Cd3Al2SiO8 in Cm by r²SCAN -> hole effective mass mh* harmonically averaged over directions 3.972 m_e
CaZn2As2 in P-3m1 by HSE06@PBE -> calculated band gap Eg 1.19 eV
kappa-Co3AlC in Pm-3m by SevenNet-l3i5 (machine-learned potential) (remark: without LO-TO splitting) -> maximum zone-center phonon frequency (no LO-TO splitting) 552 cm^-1
ScBiSb2Te6, sheet, +0.5% biaxial strain in its plane by GGA-PBEsol -> mean NN distance 2.943 Å, geometric thickness (center to center of the outermost atoms) 7.272 Å, min. Bi–1NN distance 2.961 Å, maximum first-shell Bi–neighbour separation r_max 3.290 Å
L12-ordered Fe3Pt by r²SCAN -> net magnetic moment μ 2.34 μB per atom; vs experiment: saturation moment per atom = 2.2 μB (Cu3Au (L1_2) type, ordered, extrapolated to 0 K, magnetization)
Cr5Te8 in P-3m1, at 2 GPa by GGA-PBE -> average volume per atom 24.0 A^3/atom
Ga3AlO6 in R3, +1.5% uniaxial strain along [0001] by GGA-PBEsol -> strain energy 1.928 meV atom⁻¹, uniaxial stress (+ tensile, − compressive) 4.639 GPa
CeB6 in Pm-3m by r²SCAN -> min. optical phonon freq. at Γ (imag. as negative) 183.3 cm^-1
Fe5Co3Ni2 in Cmmm by LDA -> net magnetic moment μ 1.95 μB per atom
HfZr2NbO8 in Pmm2, +1.6% uniaxial strain along [001] by GGA-PBE -> maximum first-shell Hf–neighbour separation r_max 2.062 Å, average transverse strain -0.156 %
YSc4InN6 in Cm, +1.2% shear strain between [010] and [001] by HSE -> calculated lowest direct band-gap energy E_dir 1.933 eV
W2SeTe3 in P3m1 by PBE+D3(BJ) (remark: without LO-TO splitting) -> maximum zone-center phonon frequency (no LO-TO splitting) 274 cm^-1
Sr2FeO3F in P4/nmm, +1% biaxial strain in the (001) plane by GGA-PBE -> average volume per atom 14.5 A^3/atom; vs experiment: unstrained Sr2FeO3F (P4/nmm): volume = 14.05 Å³/atom (293 K, diffraction)
CaLaAuSi3 in Amm2 by LDA -> average volume per atom 20.9 A^3/atom
InS, sheet, +1.6% uniaxial strain in its plane, at right angles to a shortest lattice vector by PBE+D2 -> electron band mass 0.24 m_e
MgZnO2 in P4/mmm by rigid-ion Morse (force field) -> average volume per atom 9.3 A^3/atom